Simulation summary

Calculations on orthorhombic PrLuSe₃ [Cmcm] with GGA-PBE yield a mean atomic volume of 26.6 Å3/atom. When PrLuSe3 (Cmcm) is measured, the volume is 25.67 Å³/atom (193 K, diffraction).
Calculations on Heusler Ni₂HfAl with r2SCAN+D4 yield a mean atomic volume of 13.7 Å3/atom.